tetragonal LaRhPdGe2 (I-4m2); r²SCAN (remark: the magnetic order is undecided); net spin moment: 0.11 μB/atom
monoclinic Cs2SiSe4 (C2/m); HSE06; calculated minimum direct energy gap: 2.97 eV; calculated E_g^SOC: 2.91 eV
orthorhombic BaNb2O6 (Pmma), (1 0 0) surface, differently terminated; r²SCAN; γ_surf: 0.83 J m-2
orthorhombic BiInTe (Pnma); r2SCAN+rVV10; bulk modulus: 25 GPa
cubic VFeCoGa (F-43m); r²SCAN; G: 110 GPa; Young modulus: 276 GPa
orthorhombic Ba3ZnGe2 (Pnma); r²SCAN; average volume per atom: 34.2 Å³ per atom
tetragonal PbLa2O2 (I4/mmm); r2SCAN+rVV10; average volume per atom: 23.9 Å³ per atom
NaZr2N3O12 (R-3c), no spin; HSE06; formation energy from the elements: -1.13 eV/atom
alpha-Zn2SiO4; HSE06; average volume per atom: 12.5 Å³ per atom; vs observed: volume = 12.52 Å³/atom (diffraction)
cubic Y4RuCd (F-43m); r²SCAN; average volume per atom: 26.3 Å³ per atom
K2NiF4-type Ca2GeO4 (I4/mmm); r2SCAN+rVV10; average volume per atom: 11.5 Å³ per atom; vs observed: Ca2GeO4 (Pnma): volume = 14.46 Å³/atom (295 K, diffraction)
monoclinic Ag3SbSe2S2 (C2), Mg_i center; r2SCAN+rVV10, against HSE06's band edges; donor level below the CBM: 0.26 eV; trap depth of the deepest defect level, relative to the nearest band edge: 0.30 eV
K3NpO4(O2) (P21/c); r²SCAN; bulk modulus: 31 GPa
FeSi-type AuBe, (1 0 0) surface; r²SCAN; workfunction: 4.75 eV
La2Pd3Ga2 (Cmcm); r²SCAN; calculated density: 8.24 g/cm^3; formation energy ΔE_cp relative to the most competing phases: 26 meV atom⁻¹; cohesive energy of the solid: 4.56 eV/atom; density of states at the Fermi level: 0.56 per eV per atom
monoclinic KFeTi3O8 (Cm); r2SCAN+U; formation energy of a surface O vacancy: 4.05 eV